Simulation summary

compound	symmetry	case	method	remark	calculated band gap [eV]	measured
orthorhombic In2AlPSb2 (010)	Imm2, No. 44	11.0 Å slab	DFT-PBE	-	0.3	-
cubic ordered Mg0.25Zn0.75Se	P-43m, No. 215	-	rev-vdW-DF2	-	1.3	-
monoclinic ordered Hf0.5Zr0.5O2	Pc, No. 7	-	HSE03	-	5.1	-
orthorhombic KNaSe (001)	Pnma, No. 62	8.8 Å slab	WC	-	1.8	-
trigonal ordered In0.5Ga0.5N (11-20)	P3m1, No. 156	6.7 Å slab	DFT-PBEsol	-	0.9	In0.5Ga0.5N (alloy, wurtzite, P63mc): band gap = 1.75 eV (film, 295 K, optical absorption)
hexagonal InC (0001)	P6_3/mmc, No. 194	5.0 Å slab	DFT-PBEsol	-	0.0	-
ordered InP0.5Sb0.5	-	(11-20)-oriented film, approx. thickness: 9 Å, orientation: {110} (parent cubic basis), substitution: As for outermost Sb	DFT-HSE06	-	1.5	-
HfZrTiN3	Imm2	(010) surface, 8.9 Å film	DFT-PBEsol	-	0.0	-
hexagonal ordered Hf0.5Zr0.5N (11-20)	P-6m2, No. 187	4.7 Å slab	DFT-r2SCAN	-	0.0	-
orthorhombic ordered Ga0.25Al0.75As	Amm2, No. 38	-	r2SCAN+D3(BJ)	-	1.6	Ga0.25Al0.75As (alloy, F-43m): band gap = 2.0 eV (300 K, indirect, Schottky barrier photoresponse)
ZrTe2	P-3m1	sheet, 5 layers	PBE+D3(BJ)	-	0.0	-
hexagonal MoSSe	P6_3mc, No. 186	freestanding sheet, layer count 2	DFT (LDA)	-	0.8	MoSSe (P3m1): band gap = 1.96 eV (film, 1 layer, 13 K, scanning tunnelling spectroscopy)
orthorhombic MgSiN2	-	-	PBE0@PBE	-	6.0	band gap = 5.6 eV (wurtzite-type superstructure, orthorhombic, powder, X-ray absorption and emission spectroscopy)
orthorhombic CdZn2Se3 (010)	Imm2, No. 44	12.5 Å slab	PBE0@PBE	-	2.9	-
trigonal HgCd2S2Se (11-20)	P3m1, No. 156	4.3 Å slab	DFT-r2SCAN	-	2.0	-
trigonal In5GaP6 (10-10)	P31m, No. 157	12.5 Å slab	HSE06@PBE	-	1.8	-
CsCl-type CsI	Pm-3m, No. 221	-	HSE06@PBE	-	4.6	band gap = 6.2 eV
cubic NaLiSe	F-43m, No. 216	-	HSE06@PBE	-	3.4	-
WCrSi4	C2/m	(010) surface, 9.4 Å film	DFT-PBEsol	doubtful	0.0	-
MgTa2O6	P42/mnm	-	DFT-PBEsol	-	2.9	band gap = 4.28 eV (absorption edge in optical transmission)
orthorhombic Cd3SeTe2	Imm2, No. 44	-	HSE06@PBE	-	1.2	-
GaSe	-	sheet	SCAN	-	2.2	-
C	Fd-3m	(111) surface, 14.4 Å film, hydrogen-capped	DFT-r2SCAN	-	3.1	bulk C (diamond, Fd-3m): band gap = 5.4 eV (298 K)
monoclinic In2S2Te	C2, No. 5	-	HSE03	doubtful: the step to a band edge, which was taken from another method's bands, may not hold here	0.0	-